Simulation summary

## TaNb₃AsP₃ [Cm], at 10 GPa
DFT-PBEsol results
V/N: 15 A^3/atom

## Mo₂VTe₆ [C2/m]
rev-vdW-DF2 results
a-axis length: 17.47 Å
cell length b: 3.452 Å
cell length c: 8.107 Å
crystal density: 7.203 g/cm^3
average distance from each atom to its closest neighbor: 2.709 Å
cell angle beta (conventional cell): 108.0 degrees

## Sn₂Cd₃Se₂Te₃ [Imm2]
HSEsol results
computed VBM–CBM gap: 0.0 eV

## Ta8W [I4/mmm]
PET-MAD-S 1.6 (machine-learned potential) results
remark: without LO-TO splitting
highest Γ-point phonon frequency: 145 1/cm

## BeHgCuSe₃ [Imm2], on the lattice of BeHgCuS3
hybrid DFT (HSE06) results
N(E) within ~0.2 eV of EF: 0.178 states/eV per atom

## Pt3Ni4Ge4 [P3m1], +0.8% uniaxial strain along [0001]
SOGGA results
N(E) within ~0.4 eV of EF: 0.448 states/eV per atom

## FeIr₈ [I4/mmm], +3% biaxial strain in the (001) plane, other dimensions held
DFT (r2SCAN) results
remark: doubtful
E_strain: 56.32 meV atom⁻¹

## Pt4Zr4CN [C2/m], on the lattice of Hf4Zr4CN
DFT-PBEsol results
average distance from each atom to its closest neighbor: 2.261 Å
mean distance between the platinum site and the 3 closest atoms: 2.282 Å

## CaZnBiSb [I4/mmm], +1% biaxial strain in the (100) plane
DFT (r2SCAN) results
computed VBM–CBM gap: 0.0 eV

## V₃In [P4/mmm], on the lattice of Nb3In
DFT-PBEsol results
bulk modulus B: 39 GPa

## KO (potassium peroxide) [Cmce]
hybrid DFT (HSE06) results
computed VBM–CBM gap: 4.0 eV

## TiPtSe₂Te₂ [P3m1]
r2SCAN+D3(BJ) results
heat of formation: -0.7 eV per atom

## C₉H₉ClO₃ [P2₁], at 0.5 GPa
r2SCAN+D3(BJ) results
a-axis length: 6.094 Å
cell length b: 6.809 Å
crystal density: 1.588 g/cm^3
average distance from each atom to its closest neighbor: 1.160 Å
shortest H–neighbor distance in the first coordination shell: 1.011 Å
first-shell H bond distance (max.): 1.091 Å
measured: C9H9ClO3 (P21): a = 6.377, b = 6.972, c = 10.514 Å (122 K, on the paper's own axes)

## Lu₂O₃ (lutetium oxide) [Cmcm], -3% biaxial strain in the (010) plane
DFT (LDA) results
computed VBM–CBM gap: 2.1 eV
measured: unstrained Lu2O3 (cubic, Ia-3): band gap 5.8 eV

## PbMoO₄ (lead molybdate) [I4₁/amd], on the lattice of BaMoO4
DFT (r2SCAN) results
harmonic mean of the directional hole effective masses: 0.874 m_0

## BaSrAgBi [F4̄3m], +2% biaxial strain in the (111) plane
DFT-PBEsol results
E_strain: 4.777 meV atom⁻¹
average in-plane stress (tensile positive): 1.186 GPa

## CdAl₂Te₄ [P4̄2m]
PET-OMAD-S (machine-learned potential) results
elastic stiffness c44: 17.98 GPa
polycrystalline Poisson's ratio ν (Hill average): 0.290
longitudinal sound velocity vl (polycrystalline): 3.205 km/s
isotropic aggregate VS: 1.742 km/s
θD from elastic constants: 182.9 K

## ordered MnAl₀.₅In₀.₅ [P4/mmm]
HISS results
remark: doubtful
bulk modulus B: 64 GPa

## Y2Zn2Co [Immm], at 15 GPa
PBEsol+DMFT results
largest screened d-shell local moment in the paramagnetic phase: 0.102 μ_B
highest instantaneous on-site magnetic moment of the d electrons: 1.381 μ_B
mass enhancement factor: 1.100

## Ti₄AuC₂As [P6̄m2]
SOGGA11 results
V/N: 14 A^3/atom

## TiCdMg₂ [P4/mmm]
DFT-PBEsol results
remark: doubtful: differences from other cells or methods may come from unequal k-meshes, smearings or other settings
bulk modulus B: 67 GPa

## SiGe7 [P-4m2], +1.5% uniaxial strain along [001]
DFT (r2SCAN) results
average Poisson strain: -0.391 %

## CsTlRuBr₆ [P4₂/mmc]
hybrid DFT (HSE06) results
maximum site-projected spin moment: 1.665 μ_B

## TiV₂CrC₄ [R3m], on the lattice of ZrV2CrC4
DFT (r2SCAN) results
magnetization M: 0.3 μB/atom